DFT results

When RuGe2 (C2/m, no. 12) (at 10 GPa) is calculated with DFT (r2SCAN), the longest distance from Ru to its first shell of neighbours is 3.019 Å and the change in volume is -5.441 %. We ran SevenNet-l3i5+D3(BJ) (machine-learned potential) on In2Ga2Se3Te (R3m, no. 160) (remark: without LO-TO splitting) and found that its top optical phonon is 263 cm⁻¹. When NaIrSe2 (P-3m1, no. 164) is calculated with hybrid DFT (HSE06), the calculated band gap is 1.80 eV. We ran HISS on EuAgSn3 (I4mm) and found that its net moment is 1.41 μB per atom. We ran M08-SO on LiTiRuAs (F-43m, no. 216) and found that its calculated smallest direct gap is 4.382 eV. When BaNiSn3 (I4mm, no. 107) (+2% biaxial strain in the (001) plane) is calculated with LDA (VWN), the density of states within about 0.2 eV of the Fermi level is 0.426 states/eV per atom. We ran DFT (PBEsol) on Cs2ScAlTe4 (C2, no. 5) (+1% biaxial strain in the (001) plane) and found that its calculated smallest direct gap is 1.926 eV. We ran DFT (r2SCAN) on baddeleyite-type HfO2 (+2% uniaxial strain along [001]) and found that its lowest optical phonon at the zone centre (negative if imaginary) is 106.5 cm⁻¹, its mean lattice thermal conductivity at 300 K is 11.19 W/(m K) and its mean lattice thermal conductivity at 300 K with a single isotope of each element is 11.22 W/(m K). In experiments on unstrained HfO2 (monoclinic, P21/c), the thermal conductivity is 1.14 W/(m K). When Ti6GaAs2 (P-62m, no. 189) is calculated with DFT (r2SCAN) (remark: doubtful), the resistivity at 300 K is 37.6 μΩ cm. When Zn4Al (C2/m) is calculated with DFT (PBEsol) (remark: without LO-TO splitting), the top optical phonon is 282 cm⁻¹. When CaAlNi4 (F-43m, no. 216) is calculated with PET-OMat-S (machine-learned potential) (remark: without LO-TO splitting), the top optical phonon is 321 cm⁻¹. When AuIn (P4/nmm) is calculated with DFT (r2SCAN), the density of states within about 0.4 eV of the Fermi level is 0.291 states/eV per atom. We ran DFT (r2SCAN) on MgPbAsP (I212121, no. 24) and found that its mean electron mass is 0.06 electron masses. We ran B1WC on zinc-blende CdTe (F-43m) and found that its calculated band gap is 1.54 eV. In experiments on CdTe (F-43m), the band gap is 1.44 eV. When Fe3Al2Sn (P-3m1, no. 164) is calculated with LDA (VWN), the density of states within about 0.2 eV of the Fermi level is 1.056 states/eV per atom, the spin polarisation near the Fermi level is -45.84 % and the largest spin moment on one atom is 0.403 μB. We ran r²SCAN+rVV10 on FeCN2 (R-3m, no. 166) (remark: doubtful: the run may have ended in a false, metastable or unconverged electronic or spin state) and found that its density of states within about 0.4 eV of the Fermi level is 0.401 states/eV per atom.